- GaAl3N4 [P-4m2], +1% uniaxial strain along [001]: HSE06@PBE calculated band gap 4.50 eV; vs measured: Al0.75Ga0.25N (alloy, wurtzite, P63mc): band gap 5.25 eV (film, 300 K, deep-UV photoluminescence)
- rhombohedral RhAl (rhodium aluminide) [R-3m, No. 166]: DFT (PBEsol) bulk modulus 213 GPa
- Zr2TaC2N [P-3m1]: PET-OMAD-S (machine-learned potential) elastic constant C44 190.7 GPa, Poisson's ratio (Hill average) 0.244, longitudinal speed of sound in a polycrystal 6.979 km/s, transverse speed of sound in a polycrystal 4.063 km/s, elastic Debye temperature 590.1 K
- hexagonal WC [P-6m2]: DFT (PBE) resistivity times mean free path, ρλ (along c) 28.59 10⁻¹⁶ Ω m²
- rhombohedral GeSSeSn [R3m, No. 160], +3% biaxial strain parallel to (0001): DFT (PBEsol) energy relative to the unstrained cell 10.90 meV/atom, mean in-plane stress, positive in tension 2.562 GPa
- Mg2TiSiO6 [R3]: PET-OMAD-S (machine-learned potential) bulk modulus 181 GPa
- tetragonal Hf3N4V [P4/mmm, No. 123]: DFT (PBEsol) volume 10.8 Å³/atom
- trigonal ordered Ga0.5Al0.5N [P3m1, No. 156], +1% biaxial strain parallel to (11-20): SevenNet-0 (machine-learned potential) energy relative to the unstrained cell 2.404 meV/atom, mean in-plane stress, positive in tension 3.443 GPa
- trigonal Al2N3Sc [P3m1, No. 156], constrained to the GaAl2N3 lattice: LDA (VWN) hole mass (harmonic mean over directions) 1.569 m_e
- NbRuRhCu [P4mm]: r2SCAN meta-GGA volume 14.2 Å³/atom
- cubic ordered AlAs0.25P0.75 [P-43m, No. 215]: GW (G0W0 from PBE) calculated band gap 1.92 eV
- rock-salt lithium iodide: DFT (PBE) calculated smallest direct gap 4.056 eV; vs measured: band gap 6.1 eV (NaCl structure)